Computed values

When the (11-20) surface of trigonal NbZnF6 (P312) (10.0 Å thick) is calculated with HSEsol, the computed band gap is 0.00 eV. We ran PBEsol on orthorhombic WYN3 (Ama2) and found that its average volume per atom is 14.6 Å3/atom. We ran PBEsol+SOC on trigonal CoFe5 (P-3m1) and found that its net spin moment is 2.26 μB/atom. We ran r²SCAN on magnesium at the scandium position (next to 9 Ag and 1 Au) in tetragonal Ag3AuSc2 (P4mm) (1 of 8 replaced) and found that its substitution energy is 0.75 eV. When the (100) surface of matlockite-type BaFI (13.8 Å thick) is calculated with HSE06@PBE, the computed band gap is 4.58 eV. We ran HSE06 on wurtzite InP (P63mc) and found that its computed band gap is 1.44 eV. Experimentally, InP (P63mc) has a band gap of 1.42 eV (nanostructure, 300 K, photoluminescence). We ran SevenNet-0 (machine-learned potential) on trigonal Ni3Pt2Co (P-3m1) and found that its average volume per atom is 12.7 Å3/atom. We ran HISS on the (001) surface of Mn6FeCo5 (Immm) (11.9 Å film) (remark: doubtful: it includes the strain energy of another functional's geometry) and found that its E_surf is 1.05 J m⁻². When B substituting for Te in Nb3Te (Pm-3n) (1 in 8) is calculated with r2SCAN+SOC, the DOS within ~0.4 eV of E_F is 0.463 states/eV per atom. We ran OFR2 on P substituting for O in RuO3 (P6322) (1 in 18) and found that its DOS within ~0.4 eV of E_F is 0.500 states/eV per atom. We ran HSE06 on the (100) surface of tetragonal K3VO4 (tripotassium vanadate) (I-42m) (11.1 Å thick) and found that its nearest-neighbor distance averaged over all atoms is 2.068 Å, its slab thickness between the outermost nuclei is 9.287 Å and its shortest interatomic contact is 1.699 Å. When cubic GaInNi6N (F-43m) is calculated with MACE-MPA-0 (machine-learned potential), the isotropic aggregate V_S is 2.417 km s⁻¹ and the Debye temperature (elastic) is 356.5 K.